Calculated properties

Formula  Space group  Functional  Remark  Energy of formation [eV/atom]  measured
tetragonal SrHfO3  I4/mcm  DFT (r2SCAN)  doubtful: it includes the strain energy of another functional's geometry  -3.7  SrHfO3 (Pnma): formation enthalpy -1784 kJ/mol (298 K, Kubaschewski's thermochemical tables)
MgHgS2  R3m  rev-vdW-DF2  -  -0.7  -
Hf2Al3C4  P63/mmc  DFT (r2SCAN)  -  -0.7  -
TaReMo2P4  Pmm2  DFT (PBE)  -  -0.6  -
TiHfBa2O6  Fm-3m  DFT (PBE)  -  -3.3  -
Co2CaK2F8  R-3m  PBE+U  -  -2.9  -
Sn2Si3Ge5  R3m  DFT (r2SCAN)  doubtful: it includes the strain energy of another functional's geometry  0.1  -
Na3LiFe4O8  P1  DFT (PBE)  -  -1.6  -